Computed values

The (010) surface of Pb4SnSSe4 (space group C2/m) (8.5 Å film) was studied in optB88-vdW, where its electron affinity (EA) equals 3.6 eV.
Within hybrid DFT (HSE06), an Al dopant on a Hg site (next to 2 Se and 2 Te) in orthorhombic Hg<sub>4</sub>SSe<sub>2</sub>Te (space group Pmm2, no. 25) (1-in-16 replacement) is found to have a theoretical HOMO-LUMO energy gap ΔE<sub>HL</sub> of 0.000 eV.
Within DD-PBE0, Cd substituting for Hg (3-fold site) in BaHgSe2 (space group Pmc21) (25% Cd) is found to have a theoretical largest eigenvalue gap in the neighborhood of the Fermi level of 1.796 eV and a theoretical HOMO-LUMO energy gap ΔE<sub>HL</sub> of 1.796 eV. Measurements on undoped BaHgSe2 (Pmc21) find a band gap of 1.56 eV (optical diffuse reflectance spectroscopy).
Within WC, the (10-10) surface of C14 Laves phase ScTc2 (space group P63/mmc) (9.0 Å film) is found to have a WF of 3.7 eV.
Within r2SCAN+rVV10, the (100) surface of TlCuBiCl6 (space group C2) (3.5 Å film) is found to have a largest atomic spin magnetic moment of 0.562 μB.
A Hf dopant on a Sc site (site 2 of 2) in rhombohedral Sc<sub>2</sub>PbZrO<sub>6</sub> (space group R3, no. 146) (1-in-8 replacement) was studied in DFT (PBEsol) (remark: doubtful), where its net spin magnetization integrated over the cell equals 0.407 μB and its largest atomic spin magnetic moment equals 0.017 μB.
Within r2SCAN+SOC, a neutral B interstitial in Y8PtSe3S4 (space group R-3m) (32-atom cell) is found to have a DOS near E<sub>F</sub> (about ±0.4 eV) of 0.418 states/eV per atom.
a rhombohedral Ti<sub>3</sub>AgTe<sub>6</sub>(11-20) slab (space group R-3, no. 148) (film 9.8 angstroms in thickness) was studied in HSE12s, where its theoretical band gap equals 0.0 eV.